Simulation summary

crystal; symmetry; case; method; remark; result; observed
δ-AuSn; P63/mmc; V substituting for Au, 1 in 16; HSE06; doubtful; "N(E) within ~0.4 eV of EF 0.303 states/eV per atom; cell spin magnetic moment 3.869 μB"; -
La3Si2C2; No. 139; -; r2SCAN; -; N(E) within ~0.2 eV of EF 0.653 states/eV per atom; -
CuPdMgO4; No. 74; Au_{Cu} center, 1 in every 4 substituted; r2SCAN; -; energy of substitution 2.7 eV; -
Al2Zn9Sc3; No. 12; Va_{Zn}^× center (5-fold site), supercell size: 28 atoms, reference: pure elements; HSE06; doubtful: it includes the strain energy of another functional's geometry; E_form 1.1 eV; -
Hg3Cs2Se4; No. 12; Se_{Hg}^× center (next to 2 Se), supercell size: 36 atoms, reference: pure elements; HSE06; doubtful: it includes the strain energy of another functional's geometry; E_form 1.5 eV; -
Ir4FeRu; No. 47; -; HSE03; -; "N(E) within ~0.4 eV of EF 0.768 states/eV per atom; spin polarization near EF -4.86 %; highest spin moment of any atom 3.466 μB"; -
SrSbO2Cl; No. 11; -; PBEsol; -; "shear sound speed (polycrystalline) 2.031 km s⁻¹; Debye temperature from elastic constants 245.3 K"; -
Ca4LaSe5; I4/mmm; -; PET-OMat-S (machine-learned potential); -; "polycrystalline shear modulus in the Voigt-Reuss-Hill approximation 32.40 GPa; VRH-averaged elastic modulus E 80.42 GPa; elastic modulus C11 93.75 GPa; elastic modulus C12 44.53 GPa; elastic modulus C13 19.24 GPa; elastic modulus C33 112.7 GPa"; -
Ni2ZnSn3Pb; Cm; -; PBEsol; -; volume per atom 20 Å³/atom; -
GaWSrO5(010) surface; No. 15; 9.1 Å thin film; HISS; -; VBM depth below vacuum 6.4 eV; -
BiSnAu2In(010) surface; No. 12; 8.9 Å thin film; PBEsol; -; E_surf 0.6 J m⁻²; -
HfSiC2; No. 156; Si_{Hf}^× center (site 3 of 4), supercell size: 48 atoms, reference: pure elements; LDA; doubtful: it includes the strain energy of another functional's geometry; E_form 0.8 eV; -
NiPd2VGe2(100) surface; No. 11; 6.2 Å thin film; r2SCAN+rVV10; -; theoretical VBM–CBM gap 0.0 eV; -
Ca5SrS6; No. 12; -; PBEsol; -; theoretical lowest direct band-gap energy E_dir 2.811 eV; -
CdKRbO2; No. 107; -; SOGGA; -; "⟨ε∞⟩ 3.218; isotropically averaged refractive index n(λ → ∞) 1.794"; -
Ni5AgTe8; No. 119; -; optB86b-vdW; -; N(E) within ~0.4 eV of EF 0.656 states/eV per atom; -
Al2ZnCu2(100) surface; No. 59; 6.1 Å thin film; r2SCAN; -; E_surf 1.4 J m⁻²; -
Cr4MgS8; No. 166; Ti_{Cr} center (site 2 of 2), 1 in every 8 substituted; MACE-MPA-0 (machine-learned potential); -; energy of substitution -2.2 eV; -
In2Te5; No. 12; 2D form, number of layers: 1; HSE06+D3; -; "mean nearest-neighbor separation 2.802 Å; vertical height h between the lowest and highest atoms 4.051 Å; a 4.309 Å; lattice constant b 16.78 Å"; -
NpO2F2; No. 166; 2D form, number of layers: 1; r2SCAN+D3(BJ); doubtful; work function 7.4 eV; -
FeYF6; No. 12; 2D form, N = 2 layers; rVV10; -; total magnetic moment per atom 0.6 μB/atom; -
ScLaO3(001) surface; No. 11; 12.8 Å thin film; HISS+SOC; -; theoretical lowest direct band-gap energy E_dir 5.448 eV; bulk ScLaO3 (Pnma): band gap = 6.0 eV (onset of optical conductivity)
AlCuCoTa(110) surface; No. 99; 9.9 Å thin film; r2SCAN; -; work function 4.5 eV; -
Bi2Te3-type In2Te3; -; -; r2SCAN+D3(BJ); -; N(E) within ~0.4 eV of EF 0.300 states/eV per atom; -